Simulation summary

Compound & Symmetry & experiment & Method & Remark & Result \\
\hline
KTl2PdCl5 & Imm2 & - & r²SCAN+rVV10 & - & largest atomic magnetic moment 1.00 μ_B; spontaneous magnetization 0.00 T; E(lowest non-FM order) − E(FM) -97.8 meV per magnetic atom \\
manganese(II) fluoride (MnF2) & P-31m & MnF2 (rutile, P42/mnm): ordered moment 5 μB (for Mn) & r²SCAN & - & largest atomic magnetic moment 4.25 μ_B; spontaneous magnetization 0.51 T; E(lowest non-FM order) − E(FM) -35.3 meV per magnetic atom \\
Ni9Co2Fe3P7 & P-6 & - & GGA-PBEsol & - & largest atomic magnetic moment 1.15 μ_B; spontaneous magnetization 0.13 T; Fermi-level spin polarization magnitude 27 % \\
MnCrLiGe & F-43m & - & r²SCAN & - & largest atomic magnetic moment 3.49 μ_B; spontaneous magnetization 0.03 T; Fermi-level spin polarization magnitude 68 % \\
Ni3Mg2O5 & C2/m & - & r²SCAN & - & largest atomic magnetic moment 1.64 μ_B \\
VWC2 & P3m1 & - & r²SCAN & the magnetic order is undecided & largest atomic magnetic moment 0.40 μ_B; spontaneous magnetization 0.06 T; Fermi-level spin polarization magnitude 37 %; E(lowest non-FM order) − E(FM) 0.0 meV per magnetic atom \\
NbSeBr & C2/m & - & r²SCAN & - & largest atomic magnetic moment 0.21 μ_B; spontaneous magnetization 0.00 T; Fermi-level spin polarization magnitude 0.0 %; E(lowest non-FM order) − E(FM) -5 meV per magnetic atom \\
RhEuAs & P63/mmc & - & r²SCAN & - & largest atomic magnetic moment 6.71 μ_B; spontaneous magnetization 0.00 T; Fermi-level spin polarization magnitude 0.0 %; E(lowest non-FM order) − E(FM) -18 meV per magnetic atom \\
ZnBeMn6C2 & Fm-3m & - & r²SCAN & - & largest atomic magnetic moment 3.01 μ_B; spontaneous magnetization 1.85 T; Fermi-level spin polarization magnitude 12 %; E(lowest non-FM order) − E(FM) 20.1 meV per magnetic atom \\
V2Ag2F15 & C2/m & - & r²SCAN+U & the magnetic order is undecided & largest atomic magnetic moment 0.58 μ_B; spontaneous magnetization 0.04 T; E(lowest non-FM order) − E(FM) 0.0 meV per magnetic atom \\
AlNiLi2O4 & Imma & - & r²SCAN & - & largest atomic magnetic moment 1.22 μ_B; spontaneous magnetization 0.25 T; Fermi-level spin polarization magnitude 1 %; E(lowest non-FM order) − E(FM) 10.4 meV per magnetic atom \\
Ca2FeTaO6 & R3 & - & r²SCAN+U & - & largest atomic magnetic moment 3.99 μ_B; spontaneous magnetization 0.00 T; E(lowest non-FM order) − E(FM) -16.5 meV per magnetic atom \\
Ni2MnCl6 & Pnnm & - & r²SCAN+U+rVV10 & - & largest atomic magnetic moment 4.44 μ_B; spontaneous magnetization 0.00 T; E(lowest non-FM order) − E(FM) -46 meV per magnetic atom \\
CoYbH3 & Pm-3m & - & r²SCAN & - & largest atomic magnetic moment 1.37 μ_B; spontaneous magnetization 0.00 T; E(lowest non-FM order) − E(FM) -321 meV per magnetic atom \\
U2Si & Pnma & - & r²SCAN & - & largest atomic magnetic moment 1.48 μ_B; spontaneous magnetization 0.00 T; Fermi-level spin polarization magnitude 0.0 %; E(lowest non-FM order) − E(FM) -44 meV per magnetic atom \\
NiNbN2 & C2/m & - & r²SCAN+rVV10 & the magnetic order is undecided & largest atomic magnetic moment 0.90 μ_B; spontaneous magnetization 0.24 T; Fermi-level spin polarization magnitude 98 %; E(lowest non-FM order) − E(FM) 2.7 meV per magnetic atom \\
Fe2Sr3TeO9 & P-3c1 & - & r²SCAN & - & largest atomic magnetic moment 3.70 μ_B; spontaneous magnetization 0.00 T; E(lowest non-FM order) − E(FM) -317 meV per magnetic atom \\
Lu3NiO6 & Cmc21 & - & r²SCAN+U & - & largest atomic magnetic moment 1.87 μ_B; spontaneous magnetization 0.28 T; E(lowest non-FM order) − E(FM) 3 meV per magnetic atom \\
Ac2CoMnO6 & P63mc & - & r²SCAN+U & - & largest atomic magnetic moment 2.68 μ_B; spontaneous magnetization 0.00 T; E(lowest non-FM order) − E(FM) -33 meV per magnetic atom \\
Ti2NaSe3 & P-3m1 & - & r²SCAN & - & largest atomic magnetic moment 1.08 μ_B; spontaneous magnetization 0.00 T; Fermi-level spin polarization magnitude 0.0 %; E(lowest non-FM order) − E(FM) -29 meV per magnetic atom \\
inverse spinel nickel ferrite & Imma & NiFe2O4 (Fd-3m): ordered moment 4.73 μB (for Fe, octahedral site, neutron diffraction), saturation magnetisation 0.335 T & r²SCAN+U & - & largest atomic magnetic moment 3.96 μ_B; spontaneous magnetization 0.32 T \\
Ti4Fe4H & I4/mmm & - & r²SCAN & - & largest atomic magnetic moment 2.07 μ_B; spontaneous magnetization 0.28 T; Fermi-level spin polarization magnitude 3 %; E(lowest non-FM order) − E(FM) 25.4 meV per magnetic atom \\
Cu2Co7O9 & C2/m & - & r²SCAN+U & - & largest atomic magnetic moment 2.58 μ_B; spontaneous magnetization 0.00 T \\
MnNaSb & P4/nmm & ordered moment 4.08 μB (powder, for Mn, 24 K, neutron diffraction) & HSE & - & largest atomic magnetic moment 4.42 μ_B; spontaneous magnetization 0.00 T; E(lowest non-FM order) − E(FM) -260 meV per magnetic atom \\
VScCl4 & P2/c & - & r²SCAN+U+rVV10 & the magnetic order is undecided & largest atomic magnetic moment 2.29 μ_B; spontaneous magnetization 0.17 T; Fermi-level spin polarization magnitude 100 %; E(lowest non-FM order) − E(FM) 0.0 meV per magnetic atom \\
VKTe2 & P21/m & - & GGA-PBE & - & largest atomic magnetic moment 1.99 μ_B; spontaneous magnetization 0.20 T; E(lowest non-FM order) − E(FM) 1.1 meV per magnetic atom \\
MnFe2ZrTe2 & P-4m2 & - & GGA-PBE & - & largest atomic magnetic moment 3.39 μ_B; spontaneous magnetization 0.33 T; Fermi-level spin polarization magnitude 100 %; E(lowest non-FM order) − E(FM) 4 meV per magnetic atom \\
VFeMgO5 & C2/c & - & r²SCAN & - & largest atomic magnetic moment 3.80 μ_B; spontaneous magnetization 0.00 T; E(lowest non-FM order) − E(FM) -157 meV per magnetic atom \\
SrLaCrO4 & I4mm & SrLaCrO4 (tetragonal K2NiF4-type layered perovskite, I4/mmm): ordered moment 2.25 μB (single crystal, for Cr, 4 K, single-crystal neutron diffraction) & GGA-PBE & - & largest atomic magnetic moment 2.17 μ_B; spontaneous magnetization 0.00 T; E(lowest non-FM order) − E(FM) -151 meV per magnetic atom \\
Gd2CO & R-3m & - & r²SCAN & the magnetic order is undecided & largest atomic magnetic moment 6.93 μ_B; spontaneous magnetization 2.55 T; Fermi-level spin polarization magnitude 100 %; E(lowest non-FM order) − E(FM) 7 meV per magnetic atom \\
MnNaAsPO7 & P1 & - & r²SCAN+U & - & largest atomic magnetic moment 3.36 μ_B; spontaneous magnetization 0.00 T; E(lowest non-FM order) − E(FM) -2 meV per magnetic atom \\
ScCaO3 & Pnma & - & r²SCAN & - & largest atomic magnetic moment 0.40 μ_B; spontaneous magnetization 0.00 T; E(lowest non-FM order) − E(FM) -1 meV per magnetic atom \\